Ba2HfS2Se2 (I4/mmm, no. 139), under biaxial strain of +2.4% in the (001) plane
functional: HSE06
remark: without LO-TO splitting
top zone-centre optical mode: 295 cm-1

Sc3InN4 (Pmmm, no. 47), under biaxial strain of -1.2% in the (010) plane
functional: r2SCAN
remark: without LO-TO splitting
top zone-centre optical mode: 632 cm-1

rhombohedral SrUO4
functional: PBEsol
lowest q = 0 optical phonon frequency ν_opt (minus sign if imaginary): 123.5 cm-1
average ε∞: 6.212
long-wavelength refractive index n∞ averaged over polarisation directions: 2.492
signed birefringence (nε − nω): -0.399

LiAs3O8 (C2/m, no. 12)
functional: r2SCAN
electron effective mass m*: 0.55 m0

MgCuInTe2S (Cm, no. 8)
functional: r2SCAN
ω_max(Γ) of the simulation cell: 325.1 cm-1
ΔE_mix vs. Cm MgCuInTe3 and Cm MgCuInS3: 39.38 meV per atom

Zr6PtAl2 (P-62m, no. 189)
functional: r2SCAN
mean density of states in a window of roughly ±0.2 eV centred on EF: 1.011 states/eV per atom

MgCd3 (I4/mmm, no. 139)
functional: PBEsol
phonon-induced electrical resistivity parallel to the basal plane at room temperature: 5.956 micro-ohm cm
phonon-limited electrical resistivity ρc at room temperature: 5.768 micro-ohm cm
λep: 0.449
electronic mean free path ℓ at room temperature: 14.58 nm
observed: MgCd3 (ordered hcp, P63/mmc): electron–phonon coupling constant 0.33 (approximate, from point-contact EPI function, point-contact spectroscopy)

VPt (P4/mmm, no. 123), under biaxial strain of +1.5% in the (100) plane
functional: PBEsol
mean density of states in a window of roughly ±0.2 eV centred on EF: 0.718 states/eV per atom
mean Fermi velocity ⟨vF⟩: 4.492 10⁵ m/s
E_strain: 11.47 meV per atom
mean in-plane normal stress in the tension-positive convention: 8.880 GPa

Cs2HgIBr3 (Immm)
functional: mBEEF
electron effective mass m*: 0.55 m0

NaCuC2 (P4/mmm), +2% biaxial strain in the (110) plane
functional: r2SCAN
remark: doubtful
static εr: 6.3

wurtsalt ZnZrN2
functional: r2SCAN
cell length a: 3.281 angstrom
unit-cell parameter c: 5.283 angstrom
calculated density: 6.225 g cm⁻³
average nearest-neighbor distance: 2.038 angstrom
shortest N–neighbor distance in the first coordination shell: 1.939 angstrom
maximum first-shell N–neighbour separation r_max: 2.333 angstrom

SrSiAs2 (I-42d, no. 122)
functional: LDA
mh* (harmonic average over directions): 0.232 m0

CaLa2Zn (P4/mmm, no. 123), under biaxial strain of -1.6% in the (100) plane
functional: MS-PBEl
mean density of states in a window of roughly ±0.2 eV centred on EF: 1.044 states/eV per atom
E_strain: 3.327 meV per atom
mean in-plane normal stress in the tension-positive convention: -0.903 GPa

ScSeCl (F-43m, no. 216)
functional: r2SCAN
E_f: -1.84 eV/atom

SbNS2Cl6 (Immm), at 0.5 GPa
functional: r2SCAN+D3(BJ)
remark: without LO-TO splitting
top zone-centre optical mode: 1552 cm-1

CuCo2Al3 (P4/mmm, no. 123)
functional: HSE06
remark: without LO-TO splitting
top zone-centre optical mode: 402 cm-1

AgPbSeF (P4/nmm), -1.5% biaxial strain in the (001) plane, other dimensions held
functional: PBEsol
lowest q = 0 optical phonon frequency ν_opt (minus sign if imaginary): 44.26 cm-1
average ε∞: 10.50
long-wavelength refractive index n∞ averaged over polarisation directions: 3.240

Al4SiC4 (P6_3mc, no. 186), under biaxial strain of -0.75% in the (0001) plane
functional: PET-OMAD-S (machine-learned potential)
volume per atom: 11.1 Å³ per atom
observed: unstrained Al4SiC4 (P63mc): volume 11.20 Å³/atom (298 K, diffraction)

Pd3PtAg2S6 (P-3m1), at 4 GPa
functional: B1WC
volume per atom: 17.0 Å³ per atom

CsRbCd2Bi2 (P4mm)
functional: HSE06
volume per atom: 38.3 Å³ per atom

SbTe5 (P2/m), +2% biaxial strain in the (001) plane
functional: PET-OMAD-S (machine-learned potential)
volume per atom: 31.4 Å³ per atom

TiCoNiGa (I-4m2, no. 119), pressure: 4 GPa
functional: PET-OMat-S (machine-learned potential)
remark: without LO-TO splitting
top zone-centre optical mode: 293 cm-1

Zr8Pd (I4/mmm, no. 139)
functional: r2SCAN
calculated density: 7.072 g cm⁻³
average nearest-neighbor distance: 3.002 angstrom
cell length a: 10.90 angstrom
unit-cell parameter c: 3.306 angstrom
average first-shell bond length around the Zr site: 3.199 angstrom

MoRu2Ni (P-6m2, no. 187), pressure: 3 GPa
functional: r2SCAN
intrinsic resistivity at 300 K: 27.5 micro-ohm cm

SnGeO2 (P4/nmm, no. 129)
functional: LDA
lowest q = 0 optical phonon frequency ν_opt (minus sign if imaginary): 49.64 cm-1

Nb (Fddd, no. 70), under biaxial strain of -0.75% in the (010) plane
functional: HSE06
remark: without LO-TO splitting
top zone-centre optical mode: 229 cm-1

β-cristobalite SiO2 (I-42d, no. 122)
functional: HSE06
computed energy gap: 7.60 eV
observed: SiO2 (phase not stated): band gap 9.0 eV (300 K)

Sr2P2O2S3 (C2/m, no. 12)
functional: HSE06
computed minimum direct energy gap: 1.828 eV

Mn3ZnC (Pm-3m), +2.4% biaxial strain in the (110) plane
functional: r2SCAN
remark: without LO-TO splitting
top zone-centre optical mode: 656 cm-1

InAlGe2 (P4/mmm, no. 123)
functional: BEEF-vdW
mean density of states in a window of roughly ±0.2 eV centred on EF: 0.414 states/eV per atom
mean Fermi velocity ⟨vF⟩: 9.792 10⁵ m/s

Ta2WB6 (R-3m, no. 166)
functional: N12
remark: doubtful: the cell and its end members may not have kept one structure
ΔE_mix vs. P6/mmm TaB2 and P6/mmm WB2: 6.992 meV per atom

Sc2Hf2O7 (C2/m, no. 12), cell parameters taken from In2Hf2O7
functional: HSE06
computed minimum direct energy gap: 6.105 eV